platinic oxide (R-3m)
functional: r2SCAN+SOC
r²SCAN bandgap including SOC: 1.72 eV
lab value: PtO2 (P-3m1): band gap 1.8 eV (nanostructure, quoted from Jin et al.)

FePt2O6 (P-31m)
functional: r2SCAN
magnetization M: 0.11 μ_B/atom

RuRhPt (Imm2)
functional: r2SCAN
shortest Rh–Pt bond length: 2.66 Å
shortest Ru–Rh bond length: 2.68 Å

Ag3BiTe4 (C2/m)
functional: r2SCAN+rVV10
density ρ: 7.96 g/cc

Ca2RhAg (P4/mmm)
functional: r2SCAN
average QTAIM atomic volume of Ca: 13.8 Å³
average QTAIM atomic volume of Rh: 29.7 Å³
average QTAIM atomic volume of Ag: 31.4 Å³

Ta2Co3Si (P6_3/mmc)
functional: r2SCAN
ε1 at 633 nm: 4.1
imaginary relative permittivity (2nk) at 633 nm: 21

SrAgZn (C2/m)
functional: r2SCAN
shortest Ag–Zn bond length: 2.71 Å
shortest Sr–Ag bond length: 3.26 Å

CaBeB2O5 (P2_1/c)
functional: r2SCAN shifted to the HSE06 gap
direct absorption onset at α = 1 μm⁻¹: 7.73 eV
calculated absorption edge offset above Eg: 0.12 eV
direct absorption onset at α = 10 μm⁻¹: 8.47 eV
absorption coefficient at 589 nm from direct transitions: 0.00 per μm
theoretical maximum power conversion efficiency of a 0.5 μm thick solar cell from direct absorption: 0.0 %

MgCu4Ag (F-43m)
functional: r2SCAN
C11: 170 GPa
C12: 93.7 GPa
C44: 53.2 GPa

Li3PaV2S6 (C2/m)
functional: r2SCAN
V/N: 17.6 Å3/atom

Ta2CTe2 (R-3m)
functional: r2SCAN+rVV10
ħω_p (intraband, unscreened): 2.56 eV
minimum Drude plasma frequency over polarization directions: 0.76 eV
lowest plasmon frequency: 20.07 eV
solar absorptance at zero transmittance: 52 %
fraction of daylight transmitted by a 10-nm-thick film: 42 %
spectral width of the hyperbolic regime: 0.00 eV

Ca2CoC4 (Ibam)
functional: r2SCAN
average QTAIM atomic volume of Ca: 12.7 Å³
average QTAIM atomic volume of Co: 12.6 Å³
average QTAIM atomic volume of C: 14.7 Å³

Zr2BiSb (P6_3/mmc)
functional: r2SCAN+rVV10
Bi quadrupolar coupling magnitude: 68.4 MHz
Bi NQR frequency ν_NQR (highest line): 11.4 MHz
main component Vzz of the EFG tensor at Sb: 3.71 ×10²¹ V/m²
quadrupole asymmetry parameter for antimony: 0.00
Sb quadrupolar coupling magnitude: 48.8 MHz
Sb NQR frequency ν_NQR (highest line): 14.6 MHz

CsRbGa2As2O7 (Imm2)
functional: r2SCAN+SOC
SOC-induced valence-band spin splitting: 0.00 meV
valence-band spin-splitting coefficient α: 0.06 eV Å
spin splitting of the conduction band: 0.00 meV

Na2Co(CO3)(SO4) (P2_1)
functional: r2SCAN+U shifted to the HSE06 gap
refractive index along the b axis at 589 nm: 1.52
principal refractive index at 589 nm (axis close to the bc-plane normal): 1.57
n at 589 nm along the indicatrix axis 7° from the crystallographic c axis: 1.62

Ni5CoBr12 (C2/m)
functional: r2SCAN+U+rVV10
net magnetization: 0.027 T

Mn3Fe2Sn(PO4)6 (P1)
functional: r2SCAN+U
C44: 57.6 GPa
C55: 51.0 GPa
C66: 58.2 GPa
C14: -6.4 GPa
C15: 7.1 GPa
C16: 2.6 GPa

Ti4CuAl3 (Pmma)
functional: r2SCAN
magnetization M: 0.00 μ_B/atom

HgGa2Br8 (C2/c)
functional: r2SCAN+rVV10
Hg 5d orbital occupancy per atom: 10
mercury 5d band centre (filled states only, valence band top at zero): -5.61 eV
Ga 4s orbital occupancy per atom: 1.0
gallium 4s band centre (filled states only, valence band top at zero): -7.16 eV
Ga 4p orbital occupancy per atom: 1.6
Br 4p orbital occupancy per atom: 5.3

Ca3PdAg3 (C2/m)
functional: r2SCAN
3d-projected local density of states at the Fermi level per eV per calcium atom: 0.37
4d-projected local density of states at the Fermi level per eV per palladium atom: 0.12
4d-projected local density of states at the Fermi level per eV per silver atom: 0.025

Cs3RbV2Br9 (C2/m)
functional: HSE06
calculated Eg: 0.74 eV

Li2CrCl4 (C2/c)
functional: r2SCAN+U
main component Vzz of the EFG tensor at Cr: -5.67 ×10²¹ V/m²
quadrupole asymmetry parameter for chromium: 0.01
Cr quadrupolar coupling magnitude: 20.6 MHz
Cr NQR frequency ν_NQR (highest line): 10.3 MHz

Sc4TiRu5 (P4/mmm)
functional: r2SCAN
bulk modulus B0: 165 GPa

Li2ScAsSe4 (P2/m)
functional: r2SCAN shifted to the HSE06 gap
refractive index at 589 nm nearly normal to the ab plane: 3.40
refractive index along the b axis at 589 nm: 4.15
n (λ = 589 nm, E at 3° to a): 4.31

RbTl2CdF5 (Immm)
functional: r2SCAN+SOC
SOC-induced valence-band spin splitting: 0.00 meV
valence-band spin-splitting coefficient α: 0.00 eV Å
spin splitting of the conduction band: 0.00 meV
k-linear conduction-band spin-splitting coefficient: 0.00 eV Å

C14H16CuN8O10 (P-1)
functional: r2SCAN+rVV10
net magnetization: 0.026 T

TiMn2C (P4/nmm)
functional: r2SCAN
ε1 at 633 nm: 7.0
imaginary relative permittivity (2nk) at 633 nm: 19

KTlOs2O8 (C2/m)
functional: HSE06
max abs(m) in Os atomic spheres: 0.31 μ_B
max abs(m) in O atomic spheres: 0.11 μ_B

Y6Cu5Ga (Cmmm)
functional: r2SCAN
shortest Y–Cu bond length: 2.99 Å
shortest Y–Ga bond length: 3.04 Å

CaLa4Zn (P4/mmm)
functional: r2SCAN
slope of ln(magnetic moment) vs. ln(volume): 1.45
hydrostatic bulk modulus: 25.9 GPa

iridium monoboride (Cmcm)
functional: r2SCAN
400–700 nm absorption cross section per volume of a sphere in water in the small-particle limit: 7.3 μm²/μm³
700–1350 nm absorption cross section per volume of a sphere in water in the small-particle limit: 2.9 μm²/μm³

Nb2VRu5B2 (P4/mbm)
functional: r2SCAN
average QTAIM atomic volume of Nb: 12.7 Å³
average QTAIM atomic volume of V: 9.2 Å³
average QTAIM atomic volume of Ru: 15.7 Å³
average QTAIM atomic volume of B: 7.2 Å³